* ordered CdS0.5Se0.5 (P3m1), neutral point defect V_Se (site 1 of 2), 32-site supercell: PBEsol average nearest-neighbor outward relaxation at the defect site -0.308 Å, maximum change in position of a host atom 0.774 Å
* CaZn2Sb2 (P-3m1), (10-11) surface plane, t_film = 6.9 Å: r2SCAN ionisation energy 4.45 eV
* ordered Cd0.5Zn0.5O (R3m), point defect Ag_Cd, on 1 of 7 sublattice sites: r2SCAN net μ_spin per cell 1 μB, largest local magnetic moment (spin contribution) 0.267 μB
* ordered Sn0.25Ge0.75 (P-4m2), neutral point defect Ge_i, 32-atom supercell, Ge-rich conditions: r2SCAN (remark: doubtful: it includes the strain energy of another functional's geometry) ΔEf 3.46 eV
* PtNiGeSi (Pmn21), (1 0 0) surface plane, t_film = 7.1 Å: PBEsol work function Φ 4.79 eV
* O3I (P-1), isolated sheet, 1-layer: SevenNet-l3i5 (machine-learned potential) (remark: doubtful: it includes the strain energy of another functional's geometry) formation energy -0.10 eV per atom
* ordered Sc0.5In0.5N (P3m1), (11-20) surface plane, t_film = 3.5 Å: HSEsol computed E_gap 2.52 eV
* ordered Sc0.25Al0.75N (Pm-3m): r2SCAN computed widest DOS gap near the Fermi level EF 2.634 eV, computed E_LUMO − E_HOMO 2.634 eV
* NaO2, (010) surface slab, thickness ~8 Å, C replacing the outermost O atoms: PBEsol ⟨dNN⟩ 1.579 Å, distance between the outermost atomic planes 6.580 Å, distance from a substituent to the closest unsubstituted atom of the slab 1.182 Å
* Pt2Mo-type VNi2 (Immm), (0 0 1) surface plane, t_film = 11.3 Å: PBE work function Φ 4.89 eV
* TiS (P63/mmc), (10-10) surface, 5.5 Å film: r2SCAN density of states within about 0.2 eV of the Fermi energy 0.540 states/eV per atom
* ordered Mg0.5Zn0.5S (R3m), (11-20) surface plane, t_film = 5.8 Å: HSE06@PBE computed minimum direct band gap 3.922 eV
* Ba2As2Se5 (P21), neutral point defect Ba_i, relative to the pure elements, supercell of 36 atoms: LDA (remark: doubtful: it includes the strain energy of another functional's geometry) ΔEf -2.31 eV
* ordered CdSn0.5Ge0.5O3 (R3): MACE-MPA-0 (machine-learned potential) elastic tensor component C44 70.17 GPa, Γ-point frequency of the computational cell's topmost phonon branch 675.5 cm-1, Poisson's ratio (Hill) 0.290, vL (polycrystal) 5.904 km/s, speed of sound (shear waves, polycrystal) 3.210 km/s, elastic Debye temperature θD 468.9 K
* NiCu9 (P-6m2): PET-OMat-S (machine-learned potential) elastic tensor component C44 42.52 GPa, Poisson's ratio (Hill) 0.343
* boron subarsenide (B6As): PBEsol Γ-point frequency of the computational cell's topmost phonon branch 1018 cm-1
* molybdenite (MoS2) (P63/mmc), point defect Sc_Mo, on 1 of 8 sublattice sites: PBEsol (remark: doubtful) net μ_spin per cell 0.234 μB, largest local magnetic moment (spin contribution) 0.052 μB
* YSc4N5 (R-3m), point defect C_N (site 2 of 3), on 1 of 15 sublattice sites: SevenNet-0 (machine-learned potential) substitution energy 3.24 eV
* monoclinic HfO2: PBEsol computed E_gap 3.90 eV [expt.: band gap = 5.8 eV (monoclinic)]
* SiO2 (R32), (10-10) surface plane, t_film = 9.3 Å: HSE06@PBE computed minimum direct band gap 5.647 eV [expt.: bulk SiO2 (P42/mnm): optical gap = 8.75 eV (single crystal, 290 K, optical absorption threshold)]
* Pb2SSe (R-3m): HSE06 computed minimum direct band gap 0.729 eV [expt.: PbS0.5Se0.5 (alloy, Fm-3m): band gap = 0.33 eV (300 K)]
* Ge5SiC2 (P3m1), Ga substituting for Ge (next to 3 Ge and 1 Si), 1 in 20: PBEsol (remark: doubtful) substitution energy -0.15 eV
* Zr2GeSiO8 (I-4), neutral Ge-on-Zr antisite (site 2 of 2), 24-atom cell: PBE average nearest-neighbor outward relaxation at the defect site -0.034 Å, maximum change in position of a host atom 0.106 Å
* delta′-NbN (P63/mmc), (10-10) surface plane, t_film = 10.3 Å: PBE work function Φ 3.69 eV [expt.: NbN (phase not stated): work function = 3.92 eV]
* NaLiAu2Ge2 (Imm2), neutral Na vacancy, 24-atom cell: r2SCAN density of states within about 0.4 eV of the Fermi energy 0.301 states/eV per atom
* ordered Mg0.5Cd0.5Te (R3m), (11-20) surface plane, t_film = 4.6 Å: PBEsol computed E_gap 2.58 eV
* As2Se3 (C2/m), isolated sheet, 1-layer: PBE+rVV10L CBM depth below vacuum 4.41 eV
* zinc-blende CdS, point defect P_S, on 1 of 16 sublattice sites: PBE (remark: doubtful) substitution energy 2.31 eV
* Pd2Si (I4/mmm), Pt substituting for Pd, under +1.5% of biaxial strain in the (001) plane, 1 in 16: PBEsol density of states within about 0.4 eV of the Fermi energy 0.411 states/eV per atom
* AuSn2 (Pbca), (0 0 1) surface plane, t_film = 17.7 Å: PBEsol work function Φ 4.32 eV
* YTaC2 (R-3m), (11-20) surface plane, t_film = 6.5 Å: r2SCAN density of states within about 0.2 eV of the Fermi energy 0.133 states/eV per atom
* Co2Al3 (C2/m): PBEsol density of states within about 0.4 eV of the Fermi energy 0.543 states/eV per atom